{"compound": "BiTaCl8", "space_group": "P2", "method": "PBE+D3(BJ)", "volume [Å³/atom]": 29.3}
{"compound": "tetragonal Hf3TiO8", "space_group": "#121", "method": "DFT-PBEsol", "volume [Å³/atom]": 10.7}
{"compound": "CrMoN2", "space_group": "P-3m1", "method": "MACE-MPA-0 (machine-learned potential)", "volume [Å³/atom]": 9.3}
{"compound": "hexagonal LuSi2", "space_group": "#191", "system": "biaxially strained by +1% in the (0001) plane", "method": "MACE-MPA-0 (machine-learned potential)", "volume [Å³/atom]": 17.8, "measured": "unstrained LuSi2 (P6/mmm): volume 16.31 Å³/atom (diffraction)"}
{"compound": "PtNi3Si4", "space_group": "R3", "system": "at 6 GPa", "method": "DFT (LDA)", "volume [Å³/atom]": 11.5}
{"compound": "Ti8Si5Ge3", "space_group": "Pm", "method": "DFT-PBEsol", "volume [Å³/atom]": 14.7}
{"compound": "trigonal Zn2SSe", "space_group": "#156", "system": "-0.5% [0001] uniaxial strain", "method": "MACE-MPA-0 (machine-learned potential)", "volume [Å³/atom]": 21.9}
{"compound": "2H-SnS2", "method": "DFT (LDA)", "volume [Å³/atom]": 21.8}
{"compound": "tetragonal CaSrTi2O6", "space_group": "#123", "method": "DFT (r2SCAN)", "volume [Å³/atom]": 11.7}
{"compound": "h-BN", "space_group": "#194", "system": "-3% [1-100] uniaxial strain", "method": "rev-vdW-DF2", "volume [Å³/atom]": 8.8, "measured": "unstrained BN (P63/mmc): volume 9.04 Å³/atom (diffraction)"}
{"compound": "tetragonal PbCaHf2O6", "space_group": "#123", "method": "DFT-PBEsol", "volume [Å³/atom]": 13.7}
{"compound": "CuAu-ordered GaInSb2", "space_group": "P-4m2", "method": "PBE+D3", "volume [Å³/atom]": 32.9}
{"compound": "TiTaGe2Si2", "space_group": "F222", "system": "-1.6% biaxial strain in the (001) plane", "method": "DFT (LDA)", "volume [Å³/atom]": 14.2}
{"compound": "orthorhombic La2IrAuSi2", "space_group": "#44", "system": "-1.5% [100] uniaxial strain", "method": "PET-OMAD-S (machine-learned potential)", "volume [Å³/atom]": 21.9}
{"compound": "rhombohedral GeSi4C5", "space_group": "#160", "method": "DFT-PBE", "volume [Å³/atom]": 10.9}
{"compound": "trigonal SnGe3Si8", "space_group": "#156", "system": "-2% [0001] uniaxial strain", "method": "GFN1-xTB (tight binding)", "volume [Å³/atom]": 23.1}